Simulation summary

| compound | space group | method | result | experimental value |
|---|---|---|---|---|
| tetragonal BeCN2 | I-4m2 | r2SCAN meta-GGA | Raman shift of the strongest line 1376 cm^-1; area percentage of the strongest Raman peak 80; Raman efficiency dS/dΩ of the most intense line 370 ×10⁻⁹ per cm per sr; Raman scattering efficiency dS/dΩ summed over all modes 460 ×10⁻⁹ per cm per sr; average electronic dielectric constant 3.49 | - |
| monoclinic InSbS | Cm | r²SCAN+rVV10 and r²SCAN | Raman shift of the strongest line 119 cm^-1; area percentage of the strongest Raman peak 26; Raman efficiency dS/dΩ of the most intense line 13000 ×10⁻⁹ per cm per sr; Raman scattering efficiency dS/dΩ summed over all modes 48000 ×10⁻⁹ per cm per sr; average electronic dielectric constant 10.44 | - |
| tetragonal AgPN2 | I-42d | r2SCAN meta-GGA | Raman shift of the strongest line 510 cm^-1; area percentage of the strongest Raman peak 75; Raman efficiency dS/dΩ of the most intense line 150 ×10⁻⁹ per cm per sr; Raman scattering efficiency dS/dΩ summed over all modes 200 ×10⁻⁹ per cm per sr; average electronic dielectric constant 5.52 | - |
| lisiguangite (BiCuPtS3) | - | r2SCAN meta-GGA | Raman shift of the strongest line 58 cm^-1; area percentage of the strongest Raman peak 18; Raman efficiency dS/dΩ of the most intense line 73000 ×10⁻⁹ per cm per sr; Raman scattering efficiency dS/dΩ summed over all modes 410000 ×10⁻⁹ per cm per sr; average electronic dielectric constant 17.23 | - |
| monoclinic In2Se3 | Cc | r²SCAN+rVV10 and r²SCAN | Raman shift of the strongest line 140 cm^-1; area percentage of the strongest Raman peak 51; Raman efficiency dS/dΩ of the most intense line 7400 ×10⁻⁹ per cm per sr; Raman scattering efficiency dS/dΩ summed over all modes 15000 ×10⁻⁹ per cm per sr; average electronic dielectric constant 7.01 | In2Se3 (phase not stated): electronic permittivity 9.53 |
| chalcopyrite MgSiP2 | I-42d | r2SCAN meta-GGA | Raman shift of the strongest line 208 cm^-1; area percentage of the strongest Raman peak 56; Raman efficiency dS/dΩ of the most intense line 460 ×10⁻⁹ per cm per sr; Raman scattering efficiency dS/dΩ summed over all modes 830 ×10⁻⁹ per cm per sr; average electronic dielectric constant 7.72 | electronic permittivity 7.622 (single crystal, along c, ellipsometry) |
| tetragonal RhTaO4 | I41md | r2SCAN meta-GGA | Raman shift of the strongest line 808 cm^-1; area percentage of the strongest Raman peak 34; Raman efficiency dS/dΩ of the most intense line 1900 ×10⁻⁹ per cm per sr; Raman scattering efficiency dS/dΩ summed over all modes 5700 ×10⁻⁹ per cm per sr; average electronic dielectric constant 7.58 | - |
| orthorhombic InBF4 | Pmn21 | r2SCAN meta-GGA | Raman shift of the strongest line 764 cm^-1; area percentage of the strongest Raman peak 35; Raman efficiency dS/dΩ of the most intense line 17 ×10⁻⁹ per cm per sr; Raman scattering efficiency dS/dΩ summed over all modes 49 ×10⁻⁹ per cm per sr; average electronic dielectric constant 2.36 | - |
| monoclinic ordered RuAs0.5P1.5 | Pm | r2SCAN meta-GGA | Raman shift of the strongest line 398 cm^-1; area percentage of the strongest Raman peak 22; Raman efficiency dS/dΩ of the most intense line 2600 ×10⁻⁹ per cm per sr; Raman scattering efficiency dS/dΩ summed over all modes 12000 ×10⁻⁹ per cm per sr; average electronic dielectric constant 18.06 | - |
| Y2GeMoO8 | I-4 | r2SCAN meta-GGA | Raman shift of the strongest line 881 cm^-1; area percentage of the strongest Raman peak 52; Raman efficiency dS/dΩ of the most intense line 840 ×10⁻⁹ per cm per sr; Raman scattering efficiency dS/dΩ summed over all modes 1600 ×10⁻⁹ per cm per sr; average electronic dielectric constant 4.36 | - |
| trigonal WSeS | P-3m1 | r²SCAN+rVV10 and r²SCAN | Raman shift of the strongest line 255 cm^-1; area percentage of the strongest Raman peak 41; Raman efficiency dS/dΩ of the most intense line 1900 ×10⁻⁹ per cm per sr; Raman scattering efficiency dS/dΩ summed over all modes 4600 ×10⁻⁹ per cm per sr; average electronic dielectric constant 11.30 | - |
| cubic MgTiIr2 | Fm-3m | r2SCAN meta-GGA | Raman shift of the strongest line 171 cm^-1 | - |